Formula & Space group & Functional & Remark & Highest zone-center phonon [cm⁻¹] & observed \\
\hline
cubic AlSb & - & optB88-vdW & without LO-TO splitting & 304 & highest zone-centre phonon 319 cm⁻¹ (infrared reststrahlen reflectivity) \\
CdSiP2 & I-42d & r²SCANh & without LO-TO splitting & 486 & - \\
rock salt RbF & - & MS2 & without LO-TO splitting & 146 & highest zone-centre phonon 156 cm⁻¹ (far-infrared reflection) \\
orthorhombic K3SbS4 & - & rVV10 & without LO-TO splitting & 348 & highest zone-centre phonon 390 cm⁻¹ (powder, Raman) \\
NaI & No. 225 & r²SCAN0 & without LO-TO splitting & 115 & NaI (Fm-3m): highest zone-centre phonon 115 cm⁻¹ (film, far-infrared transmission) \\
rock salt EuSe & No. 225 & vdW-DF-cx & without LO-TO splitting & 150 & zone-centre TO phonon 127.8 cm⁻¹ (cubic, 300 K, IR measurement) \\
rock salt MgS & No. 225 & SCAN & without LO-TO splitting & 239 & highest zone-centre phonon 240 cm⁻¹ (infrared spectroscopy) \\
rock salt EuTe & No. 225 & optB86b-vdW & without LO-TO splitting & 120 & EuTe (Fm-3m): highest zone-centre phonon 110 cm⁻¹ (at 5 K, by far-infrared transmission, on a film) \\
double perovskite Ba2MgWO6 & No. 225 & LDA & without LO-TO splitting & 825 & highest zone-centre phonon 812 cm⁻¹ (powder, Raman) \\
ZnWO4 & No. 13 & r²SCAN, harmonic & without LO-TO splitting & 901 & highest zone-centre phonon 906 cm⁻¹ (Raman spectroscopy) \\
LaVO4 & No. 14 & PET-MAD, harmonic, on a structure that the potential relaxed and DFT didn't & without LO-TO splitting & 844 & highest zone-centre phonon 882 cm⁻¹ (single crystal, polarized Raman) \\
Be & No. 194 & revPBE+D3 & without LO-TO splitting & 807 & - \\
orthorhombic PdSe2 & - & revTPSS & without LO-TO splitting & 256 & highest zone-centre phonon 271.5 cm⁻¹ (orthorhombic puckered pentagonal layered, 300 K, Raman) \\
stibnite-type Bi2S3 & - & r²SCAN+rVV10, harmonic & without LO-TO splitting & 305 & - \\
alpha-CuGaO2 & - & r²SCAN+rVV10 & without LO-TO splitting & 733 & highest zone-centre phonon 729 cm⁻¹ (rhombohedral delafossite, Raman spectroscopy) \\
cubic BaF2 & Fm-3m & RPBE & without LO-TO splitting & 215 & highest zone-centre phonon 240.9 cm⁻¹ (fluorite, single crystal, 300 K, Raman spectroscopy) \\
diamond-cubic Ge & No. 227 & PBE0 & without LO-TO splitting & 305 & highest zone-centre phonon 301 cm⁻¹ (Raman spectroscopy) \\
ZrS3 & No. 11 & RPBE & without LO-TO splitting & 526 & highest zone-centre phonon 527 cm⁻¹ (298 K, Ag mode, Raman) \\
cubic BaZrO3 & - & vdW-DF-cx & without LO-TO splitting & 511 & highest zone-centre phonon 520 cm⁻¹ (cubic perovskite, ceramic, IR spectroscopy) \\
ferroelectric NaNO2 & - & PET-OMat, harmonic, on a structure that the potential relaxed and DFT didn't & without LO-TO splitting & 1310 & highest zone-centre phonon 1320 cm⁻¹ (ferroelectric, 298 K, nu1 internal mode, A1; only TO frequencies listed) \\
B1 LiF & - & r²SCAN & without LO-TO splitting & 319 & highest zone-centre phonon 305.2 cm⁻¹ \\
Mg2Si & Fm-3m & HSEsol & without LO-TO splitting & 286 & highest zone-centre phonon 266.9 cm⁻¹ (300 K, infrared-active TO mode) \\
monoclinic BiMnO3 & No. 15 & vdW-DF2 & without LO-TO splitting & 492 & highest zone-centre phonon 628 cm⁻¹ (monoclinic distorted perovskite, single crystal, 10 K, infrared reflectivity) \\
hcp Zn & P63/mmc & r²SCAN, harmonic & without LO-TO splitting & 151 & highest zone-centre phonon 4.57 THz (hcp, 80 K, Γ3+ mode) \\